Calculated properties

We ran vdW-DF2 on Y2WN4 (Fddd) and found that its volume is 16.0 Å³ per atom.
When Mg₂ZnCdIn₂ (P4̄m2) is calculated with r²SCAN, the volume is 23.3 Å³ per atom.
When Sc₄ZrC₄ (I4/m) is calculated with r²SCAN, the volume is 14.5 Å³ per atom.
When W₈SiGe₃ (P422) is calculated with r²SCAN, the volume is 15.0 Å³ per atom.
When CaYAgTe3 (Cmcm) is calculated with PBEsol, the volume is 28.2 Å³ per atom.
When Ag₂CdSnS₂Se₂ (Fmm2) is calculated with SevenNet-l3i5 (machine-learned potential), the volume is 27.1 Å³ per atom.
When WMoTeS2Se (Pm) is calculated with r2SCAN+rVV10, the volume is 20.8 Å³ per atom.
When MoTe2 (P63/mmc) is measured, the volume is 24.96 Å³/atom (diffraction). When 2H-MoTe₂ is calculated with r2SCAN+rVV10+SOC, the volume is 25.7 Å³ per atom.
When Au3Ag2In (P-6m2) is calculated with PET-OMAD-S (machine-learned potential), the volume is 17.7 Å³ per atom.
When Ba₁₀CaLa (I4/mmm) (+2% isotropic strain within the (100) plane) is calculated with PBEsol, the volume is 55.4 Å³ per atom.
We ran r²SCAN on CuIn₃P₂Se₂ (P4̄m2) and found that its volume is 25.2 Å³ per atom.
We ran PBEsol on LiRhTe₂ (P3̄m1) and found that its volume is 20.7 Å³ per atom.
We ran SevenNet-0 (machine-learned potential) on YWF₆ (Fm3̄m) and found that its volume is 19.9 Å³ per atom.
When CsLuGaF7 (Amm2) is calculated with SOGGA, the volume is 15.0 Å³ per atom.
When CoFe₂Cu₂ (P2/m) is calculated with HSE06, the volume is 12.4 Å³ per atom.
We ran LDA on KAgAlGaS₄ (I4̄) and found that its volume is 22.4 Å³ per atom.
When Ru3IrNi2 (P3m1) is calculated with HSE06, the volume is 12.6 Å³ per atom.
In experiments on unstrained SrC2 (I4/mmm), the volume is 19.09 Å³/atom (diffraction). We ran PBEsol on tetragonal SrC2 (I4/mmm) (+1% biaxial strain in the (100) plane) and found that its volume is 18.8 Å³ per atom.
We ran LDA on CoCuSn2 (P-3m1) and found that its volume is 16.7 Å³ per atom.
Experiment gives unstrained CrSi2 (P6422) a volume of 12.02 Å³/atom (diffraction). When CrSi2 (Fddd) (+1% biaxial strain in the (001) plane) is calculated with revM06, the volume is 11.5 Å³ per atom.
When Y₃LuGaB₃ (Cm) is calculated with r²SCAN, the volume is 18.4 Å³ per atom.
We ran BEEF-vdW on Ga₅PAsSb₃ (R3m) (+1.6% isotropic strain within the (101̄0) plane) and found that its volume is 27.9 Å³ per atom.
In the lab, unstrained WCo3 (P63/mmc) shows a volume of 11.69 Å³/atom (diffraction). When D019 WCo₃ (-3% isotropic strain within the (101̄0) plane) is calculated with EAM (force field), the volume is 12.2 Å³ per atom.
When BaAg2AlSn (Imm2) is calculated with r2SCAN+SOC, the volume is 25.4 Å³ per atom.
When Sc₃Ru₂Ni (P4/mmm) is calculated with PBEsol, the volume is 15.7 Å³ per atom.
We ran PBEsol on AlPbP (P3m1) and found that its volume is 25.3 Å³ per atom.
When WTi₅ (C2/m) is calculated with HSE12s, the volume is 16.9 Å³ per atom.
When Ca2RhCuGa (Imm2) (at 2 GPa) is calculated with PET-OMat-S (machine-learned potential), the volume is 20.3 Å³ per atom.
We ran HSE06 on BeHg2ZnTe4 (R3m) (+1.2% biaxial strain in the (10-10) plane) and found that its volume is 30.8 Å³ per atom.
We ran N12 on MgFe₂O₃ (C2/m) (P = 3 GPa) (remark: not the ground state) and found that its volume is 9.1 Å³ per atom.
We ran MACE-MPA-0 (machine-learned potential) on YPdAuAg (F222) (remark: doubtful: it relaxed to a cell whose proportions differ from the given one's by over 8%) and found that its volume is 19.5 Å³ per atom.
When Zr₃S₂Se₄ (P3̄m1) is calculated with PET-MAD-S 1.6+D3(BJ) (machine-learned potential), the volume is 24.5 Å³ per atom.